Computed values

According to DFT (LDA), TiAg (P4/nmm, tetragonal) has a ΔHf of -0.09 eV/atom. As measured, TiAg (P4/nmm) has a formation enthalpy of -3.199 kJ/mol (powder, direct synthesis calorimetry).
According to DFT (LDA), Al2NP (Pmn21, orthorhombic) has a ΔHf of -0.94 eV/atom.
According to MACE-MPA-0+D3(BJ) (machine-learned potential), a free-standing 2D crystal of α-platinic oxide (P63mc, hexagonal) (1L) has a ΔHf of -0.47 eV/atom.
According to DFT-PBE, ordered HfMo0.5W0.5O5 (Cm, monoclinic) (remark: doubtful: it includes the strain energy of another functional's geometry) has a ΔHf of -2.55 eV/atom.
At the PBEsol+D3(BJ) level, ordered Mg0.6Zn0.4O (Immm, orthorhombic) (remark: doubtful: it includes the strain energy of another functional's geometry) shows a ΔHf of -2.33 eV/atom.
At the DFT-r2SCAN level, SnPtTe4 (C2/m, monoclinic) (remark: doubtful: it includes the strain energy of another functional's geometry) shows a ΔHf of -0.24 eV/atom.
According to DFT-r2SCAN, B1 germanium carbide has a ΔHf of 1.24 eV/atom.
According to vdW-DF-C09, zinc-blende boron monophosphide (F-43m, cubic) (remark: doubtful: it includes the strain energy of another functional's geometry) has a ΔHf of -0.45 eV/atom. When it is measured, the formation enthalpy is -115 kJ/mol, or -0.598 eV per atom (give or take 0.024, from β-rhombohedral boron and white phosphorus, at 298 K, by fluorine combustion calorimetry).
According to WC, Na8Ti3SnO12 (C2, monoclinic) (remark: doubtful: it includes the strain energy of another functional's geometry) has a ΔHf of -2.35 eV/atom.
At the MACE-MPA-0 (machine-learned potential) level, calcite-type scandium orthoborate (R-3c, rhombohedral) shows a ΔHf of -3.18 eV/atom.
According to DFT (LDA), ordered In0.5Al0.25Ga0.25P0.75As0.25 (Pmm2, orthorhombic) has a ΔHf of -0.32 eV/atom.
According to DFT-PBEsol, tetragonal chromium monoboride has a ΔHf of -0.59 eV/atom. When CrB (orthorhombic, Cmcm) is measured, the formation enthalpy is -78.9 kJ/mol, or -0.409 eV/atom (298 K).